SrPbTeO6 in P312 by r2SCAN → harmonic average of the effective mass of holes over crystal directions 4.581 mₑ
ZnPb₂Se₃ in P-3m1, No. 164 by HSE06 → theoretical electronic band gap 0.26 eV
As5P3 in P1 by HSE06+D3(BJ) (remark: doubtful: it includes the strain energy of another functional's geometry) → ΔE_mix vs. Cmce P and Cmce As 41.03 meV atom⁻¹
TaMo2CN2 in Cm by PBEsol → softest optical mode frequency at q = 0 (negative if unstable) 198.6 1/cm, electron-phonon coupling constant λ 0.370, electron mean free path λ (300 K) 8.316 nm
Ge in P4₃2₁2, No. 96, +3% (001) biaxial strain by GFN1-xTB (tight binding) → atomic volume 23.2 Å³ per atom; vs measured: unstrained Ge (P43212): volume 20.45 Å³/atom (diffraction)
HSbS2 in C2/m, +2.4% biaxial strain in the (010) plane by rVV10 (remark: without LO-TO splitting) → highest-frequency Γ mode without LO–TO splitting 2498 1/cm
BiSbAlS₄Br in Cm, No. 8, -2.4% (001) biaxial strain by HSE06+D3(BJ) → theoretical electronic band gap 2.02 eV
Mg₃Mn₃Se₄Te₂ in P3m1, No. 156, fixed Mg₃Zn₃Se₄Te₂ cell by r2SCAN+rVV10 → magnetic moment 1.25 μB/atom
GaAlPAs in R3m, -1% uniaxial strain along [0001] by LDA → energy difference ΔE with respect to the unstrained lattice 1.004 meV atom⁻¹, uniaxial stress (+ tensile, − compressive) -1.470 GPa
CsK₂TeH in P4/mmm, No. 123 by r2SCAN → theoretical electronic band gap 2.64 eV
LuSb₂O₄Cl in P4/mmm, No. 123, (100) in-plane biaxial strain of +2.4%, no out-of-plane cell relaxation by PBEsol (remark: doubtful: two programs disagree under PBEsol) → static εr 55.4
Ta₂NiIrPt₂Zn₂ in C222, No. 21 by r2SCAN (remark: without LO-TO splitting) → highest-frequency Γ mode without LO–TO splitting 223 1/cm
AuMg₃Zn₂ in Amm2, No. 38 by HSEsol → DOS within ~0.4 eV of EF 0.205 states/eV per atom
Mg₂Cu₃S₄Te in R3m, No. 160, uniaxially strained by +1.5% along [0001] by PBEsol → atomic volume 20.5 Å³ per atom
PdCuO₂ in R-3m, No. 166 by PET-OMat-S (machine-learned potential) → atomic volume 11.4 Å³ per atom
Y2Te3 in Fddd by PBEsol → theoretical lowest direct band-gap energy E_dir 0.358 eV